| Crystal | Symmetry | System | Method | Remark | Volume [Å³/atom] | experimental value |
|---|---|---|---|---|---|---|
| Mg2SnPbS2Se2 | Cm | - | DFT (PBEsol) | - | 22.5 | - |
| 3C-aluminium nitride | - | -1.5% (001) biaxial strain | WC | - | 10.4 | unstrained AlN (P63mc): volume = 10.43 Å³/atom (diffraction) |
| Ta4Al2CN | P-3m1, trigonal | - | DFT (PBEsol) | - | 13.8 | - |
| Cs2ZnCl4F | P4/mmm | - | HSE03 | - | 31.9 | - |
| Al3BP3As | Pmm2, orthorhombic | -1.5% (001) biaxial strain | MACE-MPA-0 (machine-learned potential) | - | 18.6 | - |
| CuHg2InSe4 | I-42m | - | PET-OMat-S (machine-learned potential) | - | 28.0 | - |
| CsKAg2Te2 | P-3m1, trigonal | - | PBEsol+D3(BJ) | - | 30.8 | - |
| Cu2GaAlS2Se2 | C2, monoclinic | - | r2SCAN meta-GGA | - | 20.0 | - |
| BaPt2Cu2 | I4/mmm, tetragonal | - | HSE06 hybrid DFT | - | 20.1 | - |
| Sn6STe5 | P-3m1, trigonal | under 3 GPa | r2SCAN meta-GGA | - | 29.1 | - |
| SrCaAg2 | P4/mmm | - | optB88-vdW | - | 26.3 | - |
| ZrTiAg | I4mm | - | MS-B86bl | - | 19.2 | - |
| ZrTaGa4Al6 | I-42m, tetragonal | - | DFT (PBEsol) | - | 17.1 | - |
| HfAl5 | Cmmm, orthorhombic | uniaxial strain ε = -1% along [001] | DFT (PBEsol) | - | 16.6 | - |
| Na2InAlSe4 | I-4, tetragonal | - | PBEsol+D3(BJ) | doubtful: it relaxed to a cell whose proportions differ from the given one's by over 8% | 25.7 | - |
| AgAlTe2 (silver aluminum ditelluride) | P-4m2, tetragonal | - | DFT (PBEsol) | - | 29.9 | AgAlTe2 (I-42d): volume = 29.31 Å³/atom (diffraction) |